crystal  symmetry  case  method  remark  result  measured
Sr2MnO2F2  I4/mmm, #139  using the Sr2CuO2F2 cell parameters  GGA-PBEsol  -  D(E) averaged from about 0.2 eV below to about 0.2 eV above E_F 0.353 states/eV per atom; DOS spin polarization near E_F -70.13 %; largest on-site spin moment 2.883 Bohr magnetons  -
Zn2SnPbSb4  I-4, #82  at 1.5 GPa  DFT-LDA  -  mean atomic volume 30.5 Å³ per atom  -
Sr2NH  R3m  -  GGA-PBEsol  -  calculated E_g^dir 1.852 eV  -
Sr2ZnGa3Al4  P-4m2, #115  -  vdW-DF-C09  -  mean atomic volume 20.8 Å³ per atom  -
FeGa  Pm-3m  -  r²SCAN  without LO-TO splitting  highest Γ-point phonon frequency 241 1/cm  -
Sr2Pd3  Immm, #71  -  GGA-PBEsol  -  unit-cell edge length a 4.578 Å; cell length b 5.526 Å; cell parameter along the c axis 8.947 Å; theoretical density 7.256 g/cm3; mean distance to the closest neighbouring atom 2.834 Å  -
L12 Pd3Sn  Pm-3m, #221  -0.75% (111) biaxial strain  SG4  -  mean atomic volume 15.5 Å³ per atom  unstrained Pd3Sn (Pm-3m): volume = 15.61 Å³/atom (diffraction)
ScGe2SbS5  Cm, #8  -  DFT-LDA  -  calculated band gap E_g 1.18 eV  -
ordered Hg0.5Zn0.5O  C222, #21  -  PET-MAD-S 1.6 (machine-learned potential)  -  mean atomic volume 14.3 Å³ per atom  -
MnCd3Se4  P-42m, #111  -  GGA-PBEsol  -  unit-cell edge length a 5.999 Å; cell parameter along the c axis 5.993 Å; theoretical density 5.452 g/cm3; mean distance to the closest neighbouring atom 2.546 Å  -
Mg3Y2Sc  P4/mmm, #123  -  GGA-PBEsol  -  lowest zone-center optical phonon frequency (negative if imaginary) 90.31 1/cm  -
C40 WSi2  -  ε_[11-20] = +1.6%, uniaxial  r²SCAN  -  mean atomic volume 13.5 Å³ per atom  unstrained WSi2 (I4/mmm): volume = 13.48 Å³/atom (diffraction)
In5NP4  I-4, #82  -  WC  -  calculated band gap E_g 0.15 eV  -
GeTe  P3m1, #156  -  rVV10  -  D(E) averaged from about 0.2 eV below to about 0.2 eV above E_F 0.113 states/eV per atom  -
Au3Al  P-6m2, #187  -  HISS  -  D(E) averaged from about 0.2 eV below to about 0.2 eV above E_F 0.178 states/eV per atom; average Fermi velocity 11.06 10⁵ m/s  -
AcGaF6  R-3m, #166  at 8 GPa  r²SCAN  -  mean atomic volume 12.0 Å³ per atom  -